Computed values

r²SCAN+rVV10 gives InGeO$_3$ (P-31m) a ΔE$_f$ of -1.70 eV/atom.

r²SCAN+D4 predicts that Er4Sb3Te (Pmmm) has a width of the transparency window above the lowest plasmon of 0.00 eV, a bandwidth of hyperbolic dispersion of 0.00 eV, a C* (CIE L*C*h) of 4, a lightness in CIE L*a*b* colour space of 67, a redness (a*) of -3 and a CIELAB b* of -2.

DFT (r2SCAN) gives AgZn$_2$InPo$_4$ (I-42m) a modulus of rigidity of 14 GPa and an elastic modulus of 38 GPa.

r²SCAN+U predicts that CuNi$_3$O$_4$ (Cmmm) has a modulus of rigidity of 92 GPa and an elastic modulus of 240 GPa.

r²SCAN+U predicts that Bi4Zn3Ni3O16 (P21/c) has a bulk modulus B of 102 GPa.

DFT (r2SCAN) gives Sr$_{10}$MnRu$_4$O$_{20}$ (I4/mmm) a volume per atom of 13.6 A^3/atom.

DFT (r2SCAN) gives the (130) surface of Fe$_3$Al$_2$Si$_4$ (Cmcm) (no spin) an E$_{vac}$ − E$_F$ of 4.68 eV.

DFT (r2SCAN) predicts that ordered ZnTe$_{0.5}$S$_{0.5}$ (Cm) has a modulus of rigidity of 30 GPa and an elastic modulus of 77 GPa.

a fit to the RPA's screening (on r²SCAN's bands) predicts that ZnAlAsS (Pmm2) has an inverse range of the dielectric screening of 1.22 Å⁻¹.

DFT (r2SCAN) gives Ag$_2$InAlO$_4$ (P-3m1) a bulk modulus B of 145 GPa.

DFT (r2SCAN) predicts that ScTi$_2$W (Fm-3m) has a net spin moment of 0.00 μB/atom.

phonons alone in r²SCAN, at 300 K gives RhBe (Pm-3m) an electron mean free path λ at 300 K (r2SCAN, with any SOC correction) of 9.8 nm and a phonon-limited electrical resistivity at 300 K of 6.03 uOhm cm.

G₀W₀@r²SCAN predicts that MgTiN$_2$ (R-3m) has a calculated direct bandgap E$_g$,dir (G0W0 with SOC) of 2.52 eV and a calculated E$_g$,dir − E$_g$ (G0W0+SOC) of 1.20 eV.

strained cells' levels (r²SCAN, without spin-orbit coupling) gives ordered Sr$_{0.5}$Ca$_{0.5}$O$_2$ (C2) an electron deformation potential of 1.1 eV.

DFT (r2SCAN) gives D022 TaAl$_3$ (I4/mmm) a volume per atom of 15.6 A^3/atom. When it is measured, the volume is 15.75 Å³/atom (293 K, diffraction).

DFT (r2SCAN) predicts that Hf$_4$Se (P2/c) has a ΔE$_f$ of -0.39 eV/atom.

DFT (r2SCAN) predicts that ZnBeO$_2$ (Pna2$_1$) (temperature: 300) has a phonon thermal conductivity along the c axis at 300 K from r2SCAN Boltzmann transport calculations of 24.08 W/m-K.

r²SCAN+rVV10 predicts that AgCdF3 (R3c) has a modulus of rigidity of 12 GPa and an elastic modulus of 33 GPa.

DFT (r2SCAN) gives ScZr$_3$N$_4$ (R-3m) (spin-orbit: if heavy) a r2SCAN resistivity of a square wire of width 8 nm at 300 K, including any spin-orbit correction of 25.6 uOhm cm.

PBEsol+DMFT at 600 K with no U on the anions and a fixed double counting, paramagnetic, from the conductivity under 0.5 eV predicts that Ca2CoReO6 (P21/c, #14) (double counting: fixed, bands: pbesol, kelvin: 600, wavelength: 633) has a DMFT plasma frequency from the optical conductivity below 0.5 eV of 0.98 eV.

DFT (r2SCAN) predicts that La5B4N9 (Pbcm) has a bulk modulus B of 133 GPa.

DFT (r2SCAN) gives Gd$_2$ZrO$_5$ (Pnma) a density ρ of 6.82 g/cm^3, an E$_{compound}$ − E$_{competing}$ phases of 54 meV per atom and a cohesive energy per atom of 7.20 eV/atom.

r²SCAN+rVV10 predicts that GeAs$_2$O$_5$ (Pnma) has a ΔE$_f$ of -1.27 eV/atom.

phonons alone in r²SCAN, at 300 K gives Li3Ni7P4 (C2/m) a mean free path of conduction electrons at 300 K with the r2SCAN meta-GGA of 6.2 nm.